[PBEsol] EuYN₂ (space group P-6m2), 5 GPa: mean atomic volume = 17 Å3/atom
[PET-MAD-S 1.6 (machine-learned potential)] HfZr₅N₆ (space group P-6m2), +3.6% (10-10) biaxial strain: mean atomic volume = 13 Å3/atom
[PBEsol] Rb₃CrF₆ (space group I4/mmm): mean atomic volume = 19 Å3/atom
[LDA] hcp Zr: mean atomic volume = 22 Å3/atom [experiment: volume 23.28 Å³/atom (diffraction)]
[MACE-MPA-0 (machine-learned potential)] Zr₃Ti₄N₇ (space group R3m): mean atomic volume = 11 Å3/atom
[LDA] Ta (space group Im-3m): mean atomic volume = 17 Å3/atom [experiment: volume 18.06 Å³/atom (diffraction)]
[EAM (force field)] ZrTiCu2 (space group Pmma) (remark: doubtful: it relaxed to a cell whose proportions differ from the given one's by over 8%): mean atomic volume = 15 Å3/atom
[PBEsol] Sr₂FeO₃Cl (space group P4/nmm): mean atomic volume = 15 Å3/atom [experiment: volume 15.72 Å³/atom (diffraction)]
[PBE] BiScO₃ (space group R3c): mean atomic volume = 14 Å3/atom [experiment: BiScO3 (C2): volume 13.73 Å³/atom (diffraction)]
[r2SCAN] Ta₃NbNi₈ (space group P3m1): mean atomic volume = 13 Å3/atom
[PBE+D3(BJ)] In₂SeS (space group P2/m): mean atomic volume = 25 Å3/atom
[PBEsol] β-Ge3N4 (space group P63/m): mean atomic volume = 12 Å3/atom
[r2SCAN] PtNiGe₂ (space group Pmn2₁), +0.5% (001) biaxial strain: mean atomic volume = 15 Å3/atom
[PBE] cotunnite HfO₂ (space group Pnma), -2.25% (100) biaxial strain: mean atomic volume = 10 Å3/atom [experiment: unstrained HfO2 (P21/c): volume 11.53 Å³/atom (diffraction)]
[PBE] Ga2PSb (space group P-4m2), -2.4% biaxial strain in the (001) plane: mean atomic volume = 24 Å3/atom
[PET-OMat-S (machine-learned potential)] strontiofluorite (SrF₂), +2% (110) biaxial strain: mean atomic volume = 17 Å3/atom [experiment: unstrained SrF2 (Fm-3m): volume 16.26 Å³/atom (diffraction)]
[LDA] Ga₃PSb₂ (space group C222): mean atomic volume = 25 Å3/atom
[PBEsol] KGeAsI2 (space group P-6m2), at 1.5 GPa: mean atomic volume = 33 Å3/atom
[rev-vdW-DF2] Pb₃HgNbP₄ (space group P-43m), 8 GPa: mean atomic volume = 26 Å3/atom
[PBE] Pt₂Ni₂SiGe₃ (space group Pm), -1.5% (001) biaxial strain: mean atomic volume = 15 Å3/atom
[PET-OMAD-S (machine-learned potential)] AlGaO₃ (space group R3c): mean atomic volume = 9 Å3/atom
[PBEsol] Sn₂GeSeTe₂ (space group P3m1), -0.5% (0001) biaxial strain: mean atomic volume = 28 Å3/atom
[PBEsol] Zn₄ZrSb₂As₂ (space group P4/mmm), +1.5% (001) biaxial strain: mean atomic volume = 22 Å3/atom
[EAM (force field)] FeCo₂Pt (space group Pmm2): mean atomic volume = 12 Å3/atom
[PBEsol] InTiF₄ (space group P-43m): mean atomic volume = 22 Å3/atom
[SevenNet-l3i5 (machine-learned potential)] InGaSb2 (space group P3m1): mean atomic volume = 33 Å3/atom
[PBE+D3(BJ)] HfZr4S5Se5 (space group P3m1): mean atomic volume = 23 Å3/atom
[PBE] Sn₃Si₅ (space group Pm): mean atomic volume = 26 Å3/atom
[PET-OMat-S (machine-learned potential)] HgZn5Se6 (space group Pm): mean atomic volume = 25 Å3/atom
[PBE+D3] ZnTe (space group F-43m), +2.25% (001) biaxial strain: mean atomic volume = 30 Å3/atom [experiment: unstrained ZnTe (F-43m): volume 28.22 Å³/atom (diffraction)]
[SevenNet-0+D3(BJ) (machine-learned potential)] CuPt-ordered InGaAs2 (space group R3m), +1% uniaxial strain along [0001]: mean atomic volume = 26 Å3/atom
[PBE+D3(BJ)] WMoS₂Se₂ (space group P-6m2): mean atomic volume = 18 Å3/atom